Computed values

Task: estimate the GFN1-xTB (tight binding) result for Pb₃CdTe₄ (Imma, No. 74) (biaxially strained by -0.8% in the (100) plane).
Answer: atomic volume 29.4 Å3/atom

Task: estimate the RPBE+D3 result for B1 RbF (biaxially strained by -2% in the (110) plane).
Answer: lowest q = 0 optical phonon frequency ν_opt (minus sign if imaginary) 135.2 1/cm

Task: estimate the GLLB-SC result for 10H-SiC (P3m1, No. 156).
Answer: electron effective mass 0.48 mₑ
When SiC (phase not stated) is measured, the electron mass is 0.6 m_e.

Task: estimate the DFT-PBE result for Ta₂NbVO₁₀ (Pm, No. 6) (biaxially strained by +2% in the (100) plane).
Answer: atomic volume 14.1 Å3/atom

Q: What does optB88-vdW give for AuScF₄ (Cmmm, No. 65)?
A: The calculated energy band gap is 0.82 eV.

Task: estimate the DFT-r2SCAN result for Sn2HfSiO8 (P2).
Answer: average nearest-neighbor distance at the 6-coordinate Hf site 2.060 Å

Q: What does DFT-PBE give for ErNi4P4 (I4/m)?
A: The unit-cell edge length a is 7.755 Å and the unit-cell edge length c is 4.057 Å.

Q: What does DFT-PBE give for SnSiGe₂O₈ (P1̄, No. 2)?
A: The hole eff. mass (directional harmonic avg.) is 1.407 mₑ.

Task: estimate the DFT-PBE result for SnP₃ (R3̄m, No. 166) (uniaxial strain ∥ [0001]: +1.5%).
Answer: unit-cell edge length a 7.437 Å, unit-cell edge length c 10.93 Å, calculated density 4.026 g/cm^3, average distance from each atom to its closest neighbor 2.352 Å, shortest center-to-vertex distance in the Sn coordination polyhedron 2.708 Å and longest Sn–neighbour distance in the first coordination sphere 2.992 Å
As measured, unstrained SnP3 (R-3m) has a = 7.366 Å (XRD) and a density of 4.1 g/cm³ (273 K).

Q: What does PBE+D3(BJ) give for LiV₃Se₆ (P3̄m1, No. 164)?
A: The DOS near EF (about ±0.2 eV) is 0.572 states/eV per atom, the degree of spin polarisation around EF is -2.31 % and the maximum site-projected spin moment is 0.650 μ_B.

Q: What does PET-OMAD-S (machine-learned potential) give for SiSn (P3m1, No. 156)?
A: The lowest q = 0 optical phonon frequency ν_opt (minus sign if imaginary) is 41.64 1/cm.

Q: What does DFT-PBEsol give for TaNb₂AsO₁₀ (Pm, No. 6) (uniaxial strain ∥ [010]: -2%)?
A: The calculated smallest valence-to-conduction band gap at the same k-point is 0.714 eV.

Task: estimate the PET-OMat-S+D3(BJ) (machine-learned potential) result for Ga₃AlP₂As₂ (Amm2, No. 38) (uniaxial strain ∥ [010]: -2.4%).
Answer: E_strain 4.599 meV atom⁻¹ and applied uniaxial stress (σ > 0 for tension) -2.942 GPa

Task: estimate the DFT-PBE result for Si₆GeSn₅ (P3m1, No. 156) (remark: without LO-TO splitting).
Answer: highest Γ-point phonon frequency 443 1/cm

Q: What does DFT-PBE give for IrMoO5 (Amm2) (+4.5% biaxial strain in the (001) plane, other dimensions held) (remark: doubtful)?
A: The E_strain is 79.64 meV atom⁻¹.

Task: estimate the DFT-PBE result for a freestanding sheet of VNbS₄ (uniaxial ε = +1% along the shortest lattice translation).
Answer: lateral strain ε_lat (in-plane) -0.343 %

Q: What does DFT-PBE give for GaP (R3̄m, No. 166)?
A: The calculated energy band gap is 0.81 eV.
Experiment gives GaP (phase not stated) a band gap of 2.32 eV (77 K).

Q: What does DFT-HSE06 give for 1T-HfSe₂ (remark: doubtful: the step to a band edge, which was taken from another method's bands, may not hold here)?
A: The calculated energy band gap is 1.04 eV.
When it is measured, the band gap is 1.13 eV (n-type).

Q: What does DFT-PBE give for w-BN (P6₃mc, No. 186) (uniaxial strain ∥ [11̄00]: +2.4%)?
A: The atomic volume is 6.1 Å3/atom.
As measured, unstrained BN (F-43m) has a volume of 5.91 Å³/atom (diffraction).

Task: estimate the DFT-r2SCAN result for CeB3C3 (R3m).
Answer: magnetization M 0.11 Bohr magnetons per atom

Task: estimate the DFT (LDA) result for TlCdI₃ (Cmcm, No. 63).
Answer: calculated energy band gap 1.90 eV

Q: What does PET-OMAD-S (machine-learned potential) give for β-Sn3N4 (P63/m) (remark: without LO-TO splitting)?
A: The highest Γ-point phonon frequency is 755 1/cm.

Q: What does DFT-PBE give for face-centered cubic Cu?
A: The DOS near EF (about ±0.2 eV) is 0.306 states/eV per atom, the Fermi velocity averaged over the Fermi surface is 10.79 10⁵ m/s, the G_VRH is 53.23 GPa, the aggregate Young's modulus Y (VRH) is 142.0 GPa, the C11 is 179.1 GPa and the C12 is 124.2 GPa.
When Cu (Fm-3m) is measured, the shear modulus is 46 GPa (298 K, annealed), the Young's modulus is 120 GPa (293 K, soft), the C11 is 168 GPa (single crystal, 300 K) and the C12 is 121 GPa (fcc, single crystal, 298 K).

Task: estimate the DFT-r2SCAN result for Na3PaF8 (I4/mmm) (-1.2% uniaxial strain along [001]).
Answer: lowest q = 0 optical phonon frequency ν_opt (minus sign if imaginary) 62.06 1/cm, average ε∞ 2.200, static refractive index n(0) averaged over directions 1.483 and Δn (ne − no) -0.012